DFT results

We ran PBEsol on hexagonal Au2VCS (P-6m2) and found that its electronic density of states near the Fermi level (within about 0.2 eV) is 0.798 states/eV per atom. We ran PBE+D3 on rock-salt indium(II) telluride (P = 1 GPa) and found that its mean atomic volume is 29.9 Å^3/atom. In the lab, InTe (Fm-3m) at ambient pressure shows a volume of 29.22 Å³/atom (diffraction). When rhombohedral ordered Mg0.5Zn0.5Se (R3m) (+1.5% uniaxial strain parallel to [0001]) is calculated with PET-OMAD-S+D3(BJ) (machine-learned potential), the energy relative to the unstrained structure is 1.260 meV per atom and the σ_uniaxial (tensile > 0) is 1.159 GPa. When rhombohedral ScInGa2O6 (R3) is calculated with PBEsol, the formation energy per atom is -2.26 eV per atom. When Se2S (C2) is calculated with HSE06@PBE, the computed VBM–CBM gap is 1.60 eV. When a 2D form of ordered Zn0.5Hg0.5Br2 (both in-plane lattice constants changed by +1.2%) is calculated with PBE, the electron band mass is 0.40 m₀. We ran GW (G0W0 from PBE) on rhombohedral ordered PbZr0.5Hf0.5O3 (R3m) and found that its computed E_g (direct) is 3.637 eV. When tetragonal La2Pd2Cd (P4/mbm) is calculated with PBE (remark: doubtful: it includes the strain energy of another functional's geometry), the formation energy per atom is -0.74 eV per atom. We ran PBEsol on cubic LaFeO3 (Pm-3m) (remark: doubtful) and found that its mean atomic volume is 11.0 Å^3/atom. Experimentally, LaFeO3 (Pnma) has a volume of 12.11 Å³/atom (diffraction). We ran r²SCAN on rhombohedral YNbCS (R3m) (P = 6 GPa) and found that its mean atomic volume is 15.3 Å^3/atom. When Sc2Ge2Te5 (P-3m1) (-3.6% uniaxial strain along [0001], other dimensions held) is calculated with rev-vdW-DF2, the average nearest-neighbor distance ⟨d_NN⟩ is 2.896 Å, the shortest Ge nearest-neighbour distance is 2.936 Å and the longest Ge bond length in the first coordination shell is 2.967 Å. When CuRh2O4 (Fd-3m) (+0.75% uniaxial strain along [110]) is calculated with PBEsol (remark: doubtful), the electronic density of states near the Fermi level (within about 0.4 eV) is 0.642 states/eV per atom, the spin polarisation in the vicinity of the Fermi level is -27.49 % and the σ_uniaxial (tensile > 0) is 0.514 GPa. We ran HSE06@PBE on orthorhombic Si2N2O (disilicon dinitride oxide) (Cmc2_1) ((001) plane strained biaxially by +3%, remaining dimensions unchanged) and found that its computed VBM–CBM gap is 6.00 eV. When tetragonal ordered Mg0.5Hg0.5Se (P-4m2) is calculated with PBEsol0, the computed VBM–CBM gap is 2.10 eV. When marcasite-type iron diphosphide (Pnnm) is calculated with GW (G0W0 from PBEsol), the computed E_g (direct) is 0.902 eV. When monoclinic ordered In0.75Al0.25P (Pm) is calculated with LAK, the mean atomic volume is 25.1 Å^3/atom.